{"compound": "GaBiTe", "space_group": "R-3m, no. 166", "method": "r2SCAN+D4", "average volume per atom [Å³ per atom]": 33.8}
{"compound": "NaLaS₂ (sodium lanthanum sulfide)", "space_group": "P6₃/mmc, no. 194", "method": "r²SCAN", "average volume per atom [Å³ per atom]": 26.2}
{"compound": "YCdAl2", "space_group": "P4/mmm", "method": "r²SCAN", "average volume per atom [Å³ per atom]": 20.7}
{"compound": "Th₂Y₃Si₃", "space_group": "P6₃/mcm, no. 193", "method": "r²SCAN", "average volume per atom [Å³ per atom]": 26.0}
{"compound": "BiAgLi₂Se₃", "space_group": "Cc, no. 9", "method": "r2SCAN+rVV10", "average volume per atom [Å³ per atom]": 23.0}
{"compound": "BiTeI (bismuth telluroiodide)", "space_group": "Pnma, no. 62", "method": "r2SCAN+rVV10", "average volume per atom [Å³ per atom]": 37.1}
{"compound": "AlZr₅Sb₂", "space_group": "I4/mcm, no. 140", "method": "r2SCAN+rVV10", "average volume per atom [Å³ per atom]": 21.4}
{"compound": "wurtzite cobalt(II) oxide", "expt.": "CoO (Fm-3m): volume 9.71 Å³/atom (diffraction)", "method": "r²SCAN", "average volume per atom [Å³ per atom]": 11.5}
{"compound": "InSbO₃", "space_group": "R3m, no. 160", "method": "r²SCAN", "average volume per atom [Å³ per atom]": 15.8}
{"compound": "ThRuIn5", "space_group": "P4/mmm", "method": "PBE", "average volume per atom [Å³ per atom]": 24.4}
{"compound": "InPbSeBr", "space_group": "R3m, no. 160", "method": "r²SCAN", "average volume per atom [Å³ per atom]": 32.7}
{"compound": "GeP₂ (germanium diphosphide)", "space_group": "Pmc2₁, no. 26", "method": "r²SCAN", "average volume per atom [Å³ per atom]": 23.5}